{"compound": "Ca4NPTe", "space_group": "Cmcm", "method": "DFT-PBEsol", "volume [Å³/atom]": 23.5}
{"compound": "In2GaTe2Se", "space_group": "P-3m1", "system": "-1.5% (11-20) biaxial strain", "method": "DFT-HSE06", "remark": "doubtful", "density of states within about 0.2 eV of the Fermi level [states/eV per atom]": 0.401}
{"compound": "SrZnPtO4", "space_group": "P2/m", "method": "DFT-HSE06", "remark": "doubtful", "hole mass (harmonic mean over directions) [m_e]": 1.085}
{"compound": "TiAgB", "space_group": "Cmcm", "system": "-1.2% (100) biaxial strain", "method": "MACE-MPA-0 (machine-learned potential)", "remark": "without LO-TO splitting", "highest zone-center phonon [cm-1]": 805}
{"compound": "HfZrSi2", "space_group": "Amm2", "system": "on the lattice of HfZrGa2", "method": "TASK", "density of states within about 0.2 eV of the Fermi level [states/eV per atom]": 0.240, "mean Fermi velocity [10⁵ m/s]": 4.754}
{"compound": "MgPd2", "space_group": "Fd-3m", "method": "DFT-PBEsol", "Drude plasma energy (mean over directions) [eV]": 6.099, "resistivity times mean free path, ρλ (mean over directions) [10⁻¹⁶ Ω m²]": 8.494}
{"compound": "lithium metagermanate (Li2GeO3)", "space_group": "Cc", "method": "DFT-PBEsol", "remark": "without LO-TO splitting", "highest zone-center phonon [cm-1]": 774}
{"compound": "NiBi2", "space_group": "C2/m", "system": "at 1 GPa", "method": "DFT-PBEsol", "density of states within about 0.2 eV of the Fermi level [states/eV per atom]": 0.445}
{"compound": "KSr2O6I", "space_group": "R-3", "system": "-0.75% (11-20) biaxial strain", "method": "DFT-r2SCAN", "lattice constant c [Å]": 14.03, "density [g/cm³]": 4.749, "mean distance to the nearest neighbour [Å]": 2.069, "shortest distance from K to its first shell of neighbours [Å]": 2.531, "longest distance from K to its first shell of neighbours [Å]": 2.574, "strain normal to the (11-20) plane [%]": 0.617}
{"compound": "In2AlGaPAs3", "space_group": "Cm", "method": "DFT (LDA)", "volume [Å³/atom]": 24.1}
{"compound": "KCuSe", "space_group": "P63/mmc", "method": "DFT-HSE06", "lattice constant a [Å]": 4.199, "lattice constant b [Å]": 7.273, "lattice constant c [Å]": 9.694, "density [g/cm³]": 4.075, "mean distance to the nearest neighbour [Å]": 2.759, "mean distance from Se to its 3 nearest neighbours [Å]": 2.424, "experiment": "a = 4.18 Å"}
{"compound": "CaCoRuGe2", "space_group": "I-4m2", "method": "PET-OMat-S (machine-learned potential)", "elastic constant C44 [GPa]": 51.69, "Poisson's ratio (Hill average)": 0.267, "longitudinal speed of sound in a polycrystal [km/s]": 5.095, "transverse speed of sound in a polycrystal [km/s]": 2.871, "elastic Debye temperature [K]": 366.0}
{"compound": "dipotassium disulfide (KS)", "space_group": "P-6m2", "method": "DFT-PBEsol", "remark": "without LO-TO splitting", "highest zone-center phonon [cm-1]": 441}
{"compound": "TiMo2Si2C5", "space_group": "R3m", "method": "DFT-HSE06", "volume [Å³/atom]": 11.6}
{"compound": "chalcopyrite CuGaTe2", "space_group": "I-42d", "system": "+1.5% uniaxial strain along [110]", "method": "DFT-HSE06", "lowest optical phonon at the zone centre (negative if imaginary) [cm⁻¹]": 57.71}
{"compound": "ilmenite-type calcium tin oxide", "method": "DFT-PBEsol", "remark": "without LO-TO splitting", "highest zone-center phonon [cm-1]": 600}
{"compound": "germanium oxide (GeO2)", "space_group": "Pna21", "method": "DFT-PBEsol", "static dielectric constant": 5.5, "experiment": "GeO2 (phase not stated): static permittivity 7.44 (in the basal plane, 298 K, infrared)"}
{"compound": "Zn3CdSn8", "space_group": "Pm-3m", "method": "vdW-DF3-opt1", "volume [Å³/atom]": 25.3}
{"compound": "Li2YLuS4", "space_group": "I-4m2", "method": "DFT-r2SCAN", "electron effective mass [m_e]": 0.38}
{"compound": "TiSiC2", "space_group": "P-4m2", "system": "-0.5% uniaxial deformation along [110]", "method": "DFT-HSE06", "calculated smallest direct gap [eV]": 1.630}
{"compound": "tetragonal SrCuO2", "system": "-0.8% (001) biaxial strain", "method": "optPBE-vdW", "volume [Å³/atom]": 13.5}
{"compound": "Mg2GeSn", "space_group": "I4/mmm", "method": "DFT-HSE06", "elastic constant C13 [GPa]": 37.23, "elastic constant C33 [GPa]": 97.28, "elastic constant C44 [GPa]": 9.98, "Poisson's ratio (Hill average)": 0.413}
{"compound": "NbRu2In", "space_group": "Fm-3m", "method": "PBEsol+DMFT", "largest lasting moment of a d shell in the paramagnet [μB]": 0.054, "largest instantaneous moment of a d shell [μB]": 1.650}
{"compound": "Zn4Se3Te", "space_group": "Pmm2", "method": "RS-DDH", "calculated band gap [eV]": 2.31}
{"compound": "AgHS", "space_group": "Aem2", "method": "r2SCAN+D3(BJ)", "remark": "doubtful: it relaxed to a cell whose proportions differ from the given one's by over 8%", "lowest optical phonon at the zone centre (negative if imaginary) [cm⁻¹]": 48.74}
{"compound": "NaAlS2", "space_group": "R3m", "method": "PET-MAD-S 1.6 (machine-learned potential)", "volume [Å³/atom]": 18.2}
{"compound": "Mg3HgS4", "space_group": "Cmmm", "method": "PBEsol+D3(BJ)", "remark": "without LO-TO splitting", "highest zone-center phonon [cm-1]": 346}
{"compound": "ZrRh2", "space_group": "Fd-3m", "method": "DFT-HSE06", "calculated band gap [eV]": 0.00}
{"compound": "Pb3S2Se", "space_group": "C2/c", "system": "-1.6% (001) biaxial strain", "method": "DFT-HSE06", "volume [Å³/atom]": 27.1}
{"compound": "Cr2MoRh6Pt3", "space_group": "C2/m", "method": "DFT-r2SCAN", "volume [Å³/atom]": 14.1}
{"compound": "CdHg3STe3", "space_group": "Amm2", "system": "-0.8% biaxial strain in the (001) plane", "method": "r2SCAN+D4", "volume [Å³/atom]": 32.3}
{"compound": "Na2PtI6", "space_group": "R-3", "system": "+3% uniaxial deformation along [11-20]", "method": "rVV10", "lowest optical phonon at the zone centre (negative if imaginary) [cm⁻¹]": 36.79}